B2 LaTl(210) surface | PBE | workfunction 2.81 eV
hexagonal La2SmAl6 (No. 191) | r²SCAN | volumetric mass density 4.61 g/cc | E_hull (compound itself excluded from the hull) 33 meV atom⁻¹ | Fermi-level density of states 0.40 per eV per atom
tetragonal Nb3CuPb (No. 129) | r²SCAN | enthalpy of formation 0.10 eV per atom
Cu on framework B in siliceous OFF zeolite with 3 Ge | r2SCAN-D4 | N2 binding energy (BE) 77.2 kJ/mol | CO2 binding energy (BE) 45.3 kJ/mol | density (calc.) 1.92 g/cc | largest free sphere diameter 5.7 angstrom
strained hexagonal BN (ε = (+2, +2)%) with C impurities at (-1,-2), (0,-1) and (0,0) on the boron sublattice and at (-1,-2), (0,-1) and (0,0) on the nitrogen sublattice | ΔSCF with r2SCAN | ΔE (ground state → triplet) 1.77 eV
orthorhombic Rb2PdAs2 (No. 63) | r2SCAN+rVV10 | enthalpy of formation -0.61 eV per atom
HfO2: polar orthorhombic HfO2 with 2 H added, in charge state +2, structure 1dbed4 | Our DFT code (PBEsol) | energy relative to the starting structure -0.23 eV
rhombohedral Ba2YBiO6 (No. 148) | r²SCAN | atomic volume 15.9 Å^3/atom [experiment: Ba2YBiO6 (Fm-3m): volume 15.73 Å³/atom (diffraction)]
cubic Cs3Ir4Sn4(110) surface (No. 217) | r2SCAN+rVV10 | surface energy γ 0.42 J/m2
rhombohedral K3ScBr6 (No. 146) | r2SCAN+rVV10 | volumetric mass density 3.07 g/cc | cohesive energy Ec 3.54 eV per atom
cation-first InP/InAs interface with InAs under +0.25% strain | VASP (PBE) (remark: positive if it keeps its carrier in the second material) | valence band offset 0.171 eV | conduction band edge offset 0.506 eV
trigonal Hg2CdCl6(0001) surface (No. 162) | DD-RSH-CAM, with the vacuum from r2SCAN+rVV10 | IP (DD-RSH-CAM) 9.39 eV | electron affinity (EA) from the DD-RSH-CAM hybrid functional 4.45 eV
rhombohedral Ca2LaNbO6 (No. 146) | r²SCAN | enthalpy of formation -3.37 eV per atom
rhombohedral Hg2InTaO6 (No. 148) | r2SCAN+rVV10 | volumetric mass density 10.38 g/cc | E_hull (compound itself excluded from the hull) 52 meV atom⁻¹ | cohesive energy Ec 4.69 eV per atom
orthorhombic La3Tl5 (No. 63) | PBE | atomic volume 30.7 Å^3/atom
tetragonal AcOBr (No. 129) | r²SCAN | net magnetic moment μ 0.00 μB/atom
ClV⁺ in 3C-SiC with back Sn at (−2, −2, −2)% strain | r2SCAN hyperfine tensor | dipolar coupling constant b for ¹³C on site C1 23.8 MHz
tetragonal PdThTe (No. 129) | r2SCAN+rVV10 | enthalpy of formation -1.09 eV per atom
rhombohedral BiAlO3 (No. 148) | HSE06 | computed smallest direct gap 4.54 eV
cubic LaPt3 (No. 221) | PBE | net magnetic moment μ 0.00 μB/atom
cubic LiCaAu(111) surface (No. 216) | r²SCAN | surface energy γ 0.51 J/m2
GaAs–GaSb alloy (40% GaSb) doped with Be to 10^18.85 cm⁻³ and grown at 500 °C at anion share 0.5 | HSE (33% exact exchange) defect energies in mass action (remark: in holes, at the solubility limit) | log10 of the doping limit in cm⁻³ 19.36
cubic ScNiAs (No. 216) | r²SCAN | volumetric mass density 6.10 g/cc | E_hull (compound itself excluded from the hull) 7 meV atom⁻¹ | cohesive energy Ec 4.93 eV per atom
CuI doped to 10^15.5 cm⁻³ with lithium and grown at 100 °C in 10^0 bar of hydrogen with the anion chemical potential a fraction 0.8 of the way from the anion-poor to the anion-rich limit | HSE (33% exact exchange) defect energies with mass action (remark: hydrogen from H2 or its compound with the anion, whichever gives it the lower chemical potential) | log₁₀ of the free-hole density nh in cm⁻³ 19.86 | decimal logarithm of the solubility in atoms per cubic centimetre 19.68 | supersaturation Δμ -0.310 eV
tetragonal LaRh2Ge2(001) surface (No. 139) | PET-MAD (on structures that it relaxed, not DFT) | energy barrier for dissociating gaseous H2 on the surface from a machine learning force field (MLFF), with structures optimised by the same model 0.67 eV | dissociation barrier of adsorbed H2 (MLIP, on MLIP-relaxed structures) 0.73 eV
CuGaO2:Mg ([Mg] = 10^20.7 cm⁻³, growth temperature 1000 °C, anion share 0.6, Cu share 1) | HSE06 with PBEsol spin-orbit and vibrational shifts | acceptor binding energy 0.452 eV
tetragonal AcPt2Pb2 (No. 139) | PBE | enthalpy of formation -0.56 eV per atom
tetragonal GdPdSb2 (No. 129) | r²SCAN | atomic volume 23.9 Å^3/atom
monoclinic Rb2TiCl4F2 (No. 12) | r2SCAN+rVV10 | volumetric mass density 3.00 g/cc | E_hull (compound itself excluded from the hull) 19 meV atom⁻¹ | cohesive energy Ec 4.15 eV per atom
hexagonal ThPd2Al3(11-20) surface (No. 191) | r2SCAN+rVV10 | workfunction 4.21 eV
cubic YPt(110) surface (No. 221) | PBE | surface energy γ 1.00 J/m2
Zr4Cu7Al4 (I-42m) | r²SCAN | enthalpy of formation -0.39 eV per atom